Simulation summary

Within DFT-r2SCAN, Rh3Cr2Sr6O15 (R32, no. 155) is found to have a largest local magnetic moment (spin contribution) of 2.570 μ_B. Within EAM (force field), Al7Cu3Co4 (P3m1, no. 156) (remark: doubtful: it relaxed to a cell whose proportions differ from the given one's by over 8%) is found to have a lowest Γ-point phonon frequency excluding acoustic modes (imaginary reported as negative) of 24.83 cm⁻¹. Within WC, Rb (Im-3m) is found to have a volume of 88.2 A^3/atom. Measurements on it find a volume of 88.37 Å³/atom (77 K, diffraction). Within DFT-PBE, CrNb2Hf2N5 (I4/mmm, no. 139) (biaxial ε_∥ = +2.4%, (001) plane) is found to have a computed band gap of 0.00 eV.